Simulation summary

Crystal & Space group & Case & Theory & Computed band gap [eV] & experimental value \\
\hline
NaNb3O8 & C2/c & - & GGA-PBEsol & 2.9 & - \\
LiNaTe & P6_3/mmc & - & GGA-PBE & 2.1 & - \\
Rh2YB2C & I4/mmm & no spin & r²SCAN & 0.0 & - \\
HfTe2O6 & P-3 & - & GGA-PBE & 3.6 & - \\
FeCu4S5 & Imm2 & - & GGA-PBE & 0.0 & - \\
Cs3Ag3P2 & R-3m & - & HSE06 & 2.1 & - \\
monoclinic Pt3Si & - & - & r²SCAN & 0.0 & - \\
HgSe & P4_2/m & - & HSE06 & 0.3 & HgSe (F-43m): band gap = 0.0 eV (zero-gap material) \\
MgLa2O4 & I4/m & - & r²SCAN+U & 2.6 & - \\
In2Mg3O6 & C2/m & - & r²SCAN & 3.2 & - \\
VTl3O4 & Imm2 & - & HSE06 & 3.4 & - \\
Ti3AlC2 & P63/mmc & - & r²SCAN & 0.0 & band gap = 0 eV (MAX phase, a metal, no gap) \\
AgFe2O4 & R3m & - & r²SCAN & 0.0 & - \\
Fe2PoO5 & P4/mmm & - & r²SCAN+U & 2.5 & - \\
HgMgK2Cl6 & Fm-3m & - & HSE06 & 3.2 & - \\
CrNaRbO4 & P-3 & - & r²SCAN & 3.5 & - \\
Li6Ti2B6F5 & R-3m & - & GGA-PBE & 0.0 & - \\
BIBO (BiB3O6) & - & - & HSE06 & 5.3 & band gap = 4.55 eV (single crystal) \\
TaCsF6 & P6_3/mmc & - & HSE06 & 8.8 & - \\
Cd2AsP3 & Pc & - & r²SCAN+rVV10 & 1.5 & - \\
FeSeS & P2_13 & - & HSE06 & 1.8 & - \\
BaNb2C6N6 & P6/mmm & - & r²SCAN & 0.0 & - \\
LuMoO4(IO3) & P3 & - & r²SCAN+D4 & 4.0 & - \\
YOsB2 & Pnma & no spin & r²SCAN & 0.0 & YOsB2 (B2LuRu type, Pnma): band gap = 0 eV (a metal, no gap) \\
Ga2AgLiS4 & I-4 & - & HSEsol & 3.2 & - \\
IrGaAl & F-43m & - & r²SCAN & 0.0 & - \\
BeCO3 & P4_2/mnm & - & HSE06 & 7.7 & - \\
CsRhF4 & I4/mcm & - & HSE06 & 2.5 & - \\
Cr4K3F12 & Pm & - & r²SCAN+U & 0.3 & - \\
TiSbTe2 & R-3m & - & r²SCAN+rVV10 & 0.0 & - \\
Ba2S3 & I41md & - & HSE06 & 2.6 & - \\
Be3As2 & I-42d & - & r²SCAN & 0.9 & - \\